{"compound": "Pt6Ga8Si(10-11) slab", "space_group": "R-3", "system": "11.7-Å-thick slab", "method": "hybrid DFT (HSE06)", "WF [eV]": 4.70}
{"compound": "TiNb2Ga2", "system": "(100) slab, approximately 14 Å thick, indexed in the unit cell of the ordered structure", "method": "SCAN+rVV10", "remark": "doubtful: the cells may be in different spin or electronic states, so their differences needn't come from the stated change", "WF [eV]": 4.03}
{"compound": "cobalt (Co)", "space_group": "P6/mmm", "system": "(0001) surface, 8.0-Å-thick slab", "measured": "Co (hcp, P63/mmc): work function = 5.1 eV ((0001) face, 300 K, photoemission)", "method": "hybrid DFT (HSE06)", "remark": "doubtful: the cells may be in different spin or electronic states, so their differences needn't come from the stated change", "WF [eV]": 4.12}
{"compound": "InSb2Se", "system": "two-dimensional structure", "method": "DFT (r2SCAN)", "remark": "doubtful", "WF [eV]": 5.47}
{"compound": "CaCuIn(10-10) slab", "space_group": "P-62m", "system": "19.1-Å-thick slab", "method": "DFT (PBEsol)", "WF [eV]": 2.93}
{"compound": "ScAu3", "space_group": "Pmmn", "system": "(100) surface, 4.8 Å film", "method": "HSE03", "remark": "doubtful", "WF [eV]": 4.37}
{"compound": "BaSr3Zn2(110) slab", "space_group": "C2/m", "system": "12.8-Å-thick slab", "method": "DFT (PBEsol)", "WF [eV]": 2.61}
{"compound": "Ta5Nb2", "system": "(101) slab, thickness ≈ 10 Å, indexed as {710} in the underlying cubic cell, W substituted for the outermost Ta", "method": "DFT (r2SCAN)", "WF [eV]": 3.78}
{"compound": "HfVS2Se2", "space_group": "C2/m", "system": "two-dimensional structure, layer count 2", "method": "HISS", "WF [eV]": 6.82}
{"compound": "Ag4Zn3(100) slab", "space_group": "I4/mmm", "system": "7.6-Å-thick slab", "method": "DFT (PBEsol)", "WF [eV]": 4.20}
{"compound": "Mg3RhCu2", "system": "(110) film, about 9 Å thick, with Ag for the outermost Mg", "method": "HSEsol", "WF [eV]": 4.61}
{"compound": "orthorhombic SrNbO3(001) slab", "system": "5.7-Å-thick slab", "method": "r²SCAN+D3(BJ)-ATM", "WF [eV]": 2.54}
{"compound": "MgY2Sc", "space_group": "P4mm", "system": "(110) surface, 14.9 Å film", "method": "SCAN+rVV10", "WF [eV]": 3.27}
{"compound": "TiCu2Al(110) slab", "space_group": "Fm-3m", "system": "8.4-Å-thick slab", "method": "DFT-LDA", "WF [eV]": 4.76}
{"compound": "YTi2Co3(110) slab", "space_group": "P4/mmm", "system": "4.2-Å-thick slab", "method": "DFT (PBEsol)", "WF [eV]": 3.59}
{"compound": "WSeTe", "system": "two-dimensional structure", "method": "r²SCAN+SOC", "WF [eV]": 4.68}
{"compound": "HfTi5In6(001) slab", "space_group": "Immm", "system": "6.3-Å-thick slab", "method": "hybrid DFT (HSE06)", "WF [eV]": 4.17}
{"compound": "Pd8Au2Te(100) slab", "space_group": "C2/m", "system": "13.7-Å-thick slab", "method": "hybrid DFT (HSE06)", "WF [eV]": 5.06}
{"compound": "Ti2NbIn(001) slab", "space_group": "Cmcm", "system": "4.7-Å-thick slab", "method": "hybrid DFT (HSE06)", "remark": "doubtful: the cells may differ in a second way, such as a distortion that only some of them made, so their differences needn't come from the stated change", "WF [eV]": 4.40}
{"compound": "Zr2TiN(11-20) slab", "space_group": "P6_3/mmc", "system": "6.3-Å-thick slab", "method": "DFT-LDA", "WF [eV]": 3.24}
{"compound": "Mg2IrZn2(001) slab", "space_group": "C2/c", "system": "6.6-Å-thick slab", "method": "DFT (r2SCAN)", "WF [eV]": 3.58}
{"compound": "YZnGa3", "system": "(100) slab, ≈8 Å thick, Ga → Sn substitution at the outermost Ga sites", "method": "HSEsol", "WF [eV]": 3.94}
{"compound": "MoRuGe(11-20) slab", "space_group": "P-6m2", "system": "10.5-Å-thick slab", "method": "DFT (PBEsol)", "WF [eV]": 4.75}
{"compound": "Ag7Cu2(10-11) slab", "space_group": "R-3", "system": "8.3-Å-thick slab", "method": "DFT (PBEsol)", "WF [eV]": 4.28}
{"compound": "WMo(010) slab", "space_group": "Amm2", "system": "4.4-Å-thick slab", "method": "AM05", "WF [eV]": 4.25}
{"compound": "AgCu(110) slab", "space_group": "P4/mmm", "system": "8.2-Å-thick slab", "method": "mBEEF", "WF [eV]": 4.38}
{"compound": "Sr2IrGa2(010) slab", "space_group": "C2/m", "system": "4.3-Å-thick slab", "method": "DFT (PBEsol)", "WF [eV]": 2.18}
{"compound": "BaMgIn3", "system": "(100) film, about 7 Å thick, with Al for the outermost In", "method": "DFT-LDA", "WF [eV]": 2.91}
{"compound": "Ba3Ca", "system": "(110) film, about 14 Å thick", "method": "vdW-DF3-opt1", "WF [eV]": 2.63}
{"compound": "Sc2SbSe(001) slab", "space_group": "Pnma", "system": "20.2-Å-thick slab", "method": "DFT (r2SCAN)", "WF [eV]": 2.37}
{"compound": "Mg5In2Sn2", "system": "(001) slab, about 12 Å thick, orientation given in the ordered crystal's axes, with gallium in place of the outermost indium", "method": "hybrid DFT (HSE06)", "WF [eV]": 3.74}
{"compound": "BaAu", "space_group": "Pnma", "system": "(100) surface, 12.4 Å film", "method": "hybrid DFT (HSE06)", "WF [eV]": 2.04}